Computed values

When cubic Pb2LiO6I [Fm-3m] is calculated with MACE-MPA-0 (machine-learned potential), the volume is 13.3 A^3/atom.
We ran rSCAN on orthorhombic Cr4Nb4CN3 [Amm2] and found that its volume is 11.3 A^3/atom.
We ran PBEsol on BiSbTe [P3m1] (+1.5% uniaxial strain along [1-100]) and found that its volume is 32.3 A^3/atom.
When 1T-PtSe2 (-1% biaxial strain parallel to (0001)) is calculated with PBE+D3(BJ), the volume is 19.7 A^3/atom. In the lab, unstrained PtSe2 (P-3m1) shows a volume of 20.18 Å³/atom (diffraction).
We ran PBE on YGa2Al3N6 [P3m1] (+2% biaxial strain in the (11-20) plane) and found that its volume is 12.5 A^3/atom.
We ran PBE on monoclinic TiZrGeSi3 [C2] (-1% biaxial strain parallel to (001)) and found that its volume is 15.7 A^3/atom.
We ran PBEsol on tetragonal hafnium vanadium sulfide HfVS4 [P-4m2] and found that its volume is 17.9 A^3/atom.
When trigonal Cd2STe [P3m1] is calculated with Stillinger-Weber (force field), the volume is 29.1 A^3/atom.
When HfNiSi2 [Pmn21] (+0.75% uniaxial strain along [100]) is calculated with MACE-MPA-0 (machine-learned potential), the volume is 14.1 A^3/atom.
When orthorhombic Tl2ClI [Amm2] (-1.6% biaxial strain parallel to (001)) is calculated with optB88-vdW, the volume is 35.8 A^3/atom.
When monoclinic LaHO2 [P21/m] (-1.5% biaxial strain parallel to (001)) is calculated with r2SCAN, the volume is 13.1 A^3/atom.
When tetragonal potassium cobalt fluoride KCoF3 [P4/mmm] is calculated with SevenNet-l3i5 (machine-learned potential), the volume is 13.7 A^3/atom. Experiment gives KCoF3 (Pm-3m) a volume of 13.49 Å³/atom (diffraction).
We ran GFN1-xTB (tight binding) on monoclinic molybdenum sulfide Mo2S3 [P21/m] (+1.2% biaxial strain parallel to (100)) (remark: doubtful: it relaxed to a cell whose proportions differ from the given one's by over 8%) and found that its volume is 19.0 A^3/atom. Experiment gives unstrained Mo2S3 (P21/m) a volume of 16.48 Å³/atom (diffraction).
We ran PBEsol on orthorhombic zirconium niobium phosphide ZrNbP [Pnma] (-1.2% biaxial strain parallel to (001)) and found that its volume is 16.3 A^3/atom. Measurements on unstrained ZrNbP (Pnma) find a volume of 17.08 Å³/atom (diffraction).
We ran PBEsol on tetragonal SiPb [I-4m2] and found that its volume is 23.4 A^3/atom.
We ran PBE on In2Ga2AlSb5 [R3m] (-0.75% biaxial strain in the (0001) plane) and found that its volume is 32.3 A^3/atom.
When wurtzite AlP is calculated with LDA, the volume is 20.0 A^3/atom.
We ran PBE on low quartz (SiO2) (-1.5% biaxial strain parallel to (0001)) and found that its volume is 13.0 A^3/atom. When unstrained SiO2 (P3121) is measured, the volume is 12.62 Å³/atom (diffraction).
When CoAg [P-6m2] is calculated with PBE, the volume is 14.6 A^3/atom.
When CaF2-type NiSi2 is calculated with PBEsol, the volume is 13.0 A^3/atom. In the lab, NiSi2 (Fm-3m) shows a volume of 13.17 Å³/atom (diffraction).
When tetragonal Cu3Ba2O4Cl2 [I4/mmm] is calculated with PET-OMAD-S (machine-learned potential), the volume is 19.1 A^3/atom. Experiment gives it a volume of 19.10 Å³/atom (diffraction).
We ran PBEsol on rhombohedral indium aluminum oxide InAlO3 [R32] and found that its volume is 10.5 A^3/atom.
When rhombohedral Pb-Al compound PbAl [R-3m] is calculated with PBE, the volume is 25.8 A^3/atom.
When rock-salt ScP is calculated with PET-OMat-S (machine-learned potential), the volume is 18.8 A^3/atom. Measurements on it find a volume of 18.74 Å³/atom (diffraction).